{"compound": "Zn2AuCaGe", "space_group": "#107", "method": "HSE06", "theoretical bandgap energy [eV]": 0.00}
{"compound": "WZn3N4", "space_group": "#121", "method": "r2SCAN+SOC", "theoretical bandgap energy [eV]": 2.46, "observed": "WZn3N4 (Pmn21): band gap 4.0 eV (powder, diffuse reflectance)"}
{"compound": "SiBr3", "space_group": "#148", "system": "pressure: 1 GPa", "method": "GW (G0W0 from HSE06)", "theoretical bandgap energy [eV]": 6.95}
{"compound": "GaAl2As2Bi", "space_group": "#8", "method": "rev-vdW-DF2", "theoretical bandgap energy [eV]": 0.00}
{"compound": "ordered Zr0.5Ti0.5Se2", "space_group": "#10", "system": "-3% strain applied along the [010] axis", "method": "HSE06+D3(BJ)", "theoretical bandgap energy [eV]": 0.00}
{"compound": "2H-MoTe2", "space_group": "#194", "system": "shear strain of +4.5% between the [1-100] and [0001] directions", "method": "PBEsol+DMFT", "theoretical bandgap energy [eV]": 0.76, "observed": "unstrained MoTe2 (2H, P63/mmc): band gap 0.88 eV (300 K, infrared measurement at ambient conditions)"}
{"compound": "CdNb2Cl6", "space_group": "#12", "method": "HSE06+D3(BJ)", "theoretical bandgap energy [eV]": 0.00}
{"compound": "InKO2", "space_group": "#160", "method": "HSE06", "theoretical bandgap energy [eV]": 3.74}